Calculated properties

compound; symmetry; case; functional; remark; result; measured
GeSi₂O₆; C222; -; r²SCAN; -; mean electron effective mass 0.53 electron masses; -
Sn₂Au₃Ni₃; Pm; on the lattice of Ni3Cu3Sn2; r²SCAN; -; theoretical band gap 0.00 eV; -
wurtzite ZnSe; -; -0.75% biaxial strain in the (0001) plane; rSCAN; -; "energy relative to the unstrained cell 1.403 meV/atom; mean in-plane stress, positive in tension -1.066 GPa"; -
cubic WO₃; -; -3% uniaxial strain along [111]; GW (G0W0@PBE); -; theoretical smallest direct gap 1.926 eV; unstrained WO3 (P21/c): smallest direct gap = 3.5 eV (direct optical gap, photoelectrochemical)
MoTaSe₄; P2/m; -; vdW-DF-cx; -; density of states within about 0.2 eV of the Fermi level 0.532 states/eV per atom; -
PdAuSn8; C222; +2% biaxial strain in the (001) plane; r²SCAN; -; theoretical band gap 0.00 eV; -
AuCuBr2; P3m1; -; PBEsol0; -; theoretical band gap 1.38 eV; -
InTlNP; R3m; -; GGA-PBE; -; density of states at the Fermi level 0.193 states/eV per atom; -
Nb₅Ti₂; C2/m; +2% biaxial strain in the (001) plane; MACE-MPA-0 (machine-learned potential); -; "energy relative to the unstrained cell 4.190 meV/atom; mean in-plane stress, positive in tension 2.098 GPa"; -
Co2PtPd; Cmmm; spins alternating (010) planes; GGA-PBE; -; "density of states within about 0.4 eV of the Fermi level 1.430 states/eV per atom; largest spin moment on one atom 1.924 μB"; -
GeSn₅C₂; R3m; -; GGA-PBEsol; -; "density 6.604 g/cm³; mean distance to the nearest neighbour 2.407 Å; lattice constant a 3.512 Å; lattice constant c 48.75 Å; mean distance from the Sn site to its first shell of neighbours 2.763 Å"; -
B1 NbC; -; -; GGA-PBEsol; -; volume 11.0 Å³ per atom; volume = 11.16 Å³/atom (diffraction)
Sc₂InN₃; P3̄m1; -; GGA-PBE; -; theoretical smallest direct gap 2.125 eV; -
InHfZrC; P6̄m2; -; GGA-PBEsol; -; theoretical band gap 0.00 eV; -
Al₄Ga₄As₇Sb; Pm; -1% uniaxial strain along [001]; HSE06@PBE; -; theoretical band gap 1.20 eV; -
Nb₂Hf₃O₁₀; I4/mmm; +2.4% biaxial strain in the (001) plane; r²SCAN; doubtful: two programs disagree under PBEsol; energy relative to the unstrained cell 22.82 meV/atom; -
AlYSc₂N₄; P4/mmm; -; PET-OMat-S+D3(BJ) (machine-learned potential); -; "elastic constant C44 143.2 GPa; Poisson's ratio (Hill average) 0.196; longitudinal speed of sound in a polycrystal 8.960 km/s; transverse speed of sound in a polycrystal 5.511 km/s; elastic Debye temperature 801.2 K"; -
W₄S₃Se₅; P3m1; -; PBE+D3(BJ); -; "lattice constant a 3.231 Å; lattice constant c 25.06 Å; density 8.985 g/cm³; mean distance to the nearest neighbour 2.473 Å; shortest distance from Se to its first shell of neighbours 2.526 Å; longest distance from Se to its first shell of neighbours 2.535 Å"; -
GaCuK₂H₆; Fm3̄m; at 3 GPa; GGA-PBE; -; volume 10.6 Å³ per atom; -
rock-salt HgTe; -; -; PET-OMat-S (machine-learned potential); -; energy relative to the P3221 structure 117.2 meV/atom; -
In3Ga3As4Sb2; Cm; -; PET-MAD-S 1.6+D3(BJ) (machine-learned potential); -; bulk modulus 56 GPa; -
Fe₃La₄O₁₀; I4/mmm; -; r²SCAN; -; largest spin moment on one atom 3.970 μB; -
Pt₃TiSi₃Ge; Pm; +1% uniaxial strain along [010]; GGA-PBEsol; -; "density of states within about 0.2 eV of the Fermi level 0.551 states/eV per atom; energy relative to the unstrained cell 0.516 meV/atom; uniaxial stress, positive in tension 1.123 GPa"; -
Sn₂Ag₃Pd₃; Pmm2; -; MACE-MPA-0 (machine-learned potential); without LO-TO splitting; highest zone-center phonon frequency 158 cm⁻¹; -